Simulation summary

| Crystal | Space group | System | Method | Remark | Result | measured |
|---|---|---|---|---|---|---|
| AuCu3-type ScIn3 | - | - | SevenNet-0 (machine-learned potential) | - | Hill-averaged shear modulus GH 7.37 GPa; Young's modulus (Voigt–Reuss–Hill average) 21.25 GPa; C11 68.54 GPa; C12 57.00 GPa; C44 8.69 GPa; Hill-averaged Poisson ratio 0.442 | - |
| Co8GeSi7 | Cm | - | LDA | - | theoretical band-gap energy 0.00 eV | - |
| ScBiO3 | R32, No. 155 | - | PBE | doubtful: it includes the strain energy of another functional's geometry | ΔHf -2.28 eV/atom | - |
| MgLa2GeO6 | P4/mmm, No. 123 | - | PBEsol | - | average volume per atom 11.5 Å3/atom | - |
| AlB5P6 | Amm2, No. 38 | under 6 GPa | GFN1-xTB (tight binding) | - | average volume per atom 14.7 Å3/atom | - |
| Mn6SiSnC2 | P4/mmm, No. 123 | - | SevenNet-0 (machine-learned potential) | - | average volume per atom 11.0 Å3/atom | - |
| hexagonal close-packed Ni | - | - | PBE | doubtful: it includes the strain energy of another functional's geometry | structural energy difference ΔE relative to the bcc phase -72.68 meV/atom | - |
| Ru2Cl3Br3 | Amm2 | +0.8% biaxial strain in the (001) plane | r²SCAN+rVV10 | - | N(E) within ~0.2 eV of EF 0.734 states/eV per atom | - |
| rhombohedral GeTe | - | (0001) biaxial strain, ε = +3% | r²SCAN+rVV10 | - | strain energy per atom 14.15 meV/atom; direction-averaged in-plane stress σip (positive for tension) 2.712 GPa | - |
| HgZnSn2O6 | R3 | -1.2% biaxial strain in the (0001) plane | optB88-vdW | - | average volume per atom 12.8 Å3/atom | - |
| Ga3AlO6 | R3 | +3.6% uniaxial strain along [11-20] | PBEsol | - | unit-cell parameter a 4.949 Å; cell parameter along the c axis 13.24 Å; ρ 5.756 g/cm³; ⟨dNN⟩ 1.909 Å; smallest first-neighbour distance of oxygen 1.876 Å; maximum first-shell O–neighbour separation r_max 2.152 Å | - |
| B2 YMg | Pm-3m, No. 221 | - | PBE | - | average volume per atom 27.4 Å3/atom | volume 27.37 Å³/atom (diffraction) |
| Cu2O | Pn-3m, No. 224 | - | PET-MAD-S 1.6 (machine-learned potential) | - | wavenumber of the lowest-lying optical phonon at the Brillouin zone centre (negative if imaginary) 65.30 cm^-1 | - |
| Ni3Cu3Sn2 | Amm2, No. 38 | - | PBEsol | - | maximum first-shell Cu–neighbour separation r_max 2.882 Å | - |
| SnGe3S2Se2 | Imm2, No. 44 | - | HSE06@PBE | - | theoretical band-gap energy 0.58 eV | - |
| Ga2TeSe | P3m1 | +2.4% biaxial strain in the (0001) plane, other dimensions held | PBE+D3(BJ) | - | strain energy per atom 8.545 meV/atom; direction-averaged in-plane stress σip (positive for tension) 2.142 GPa | - |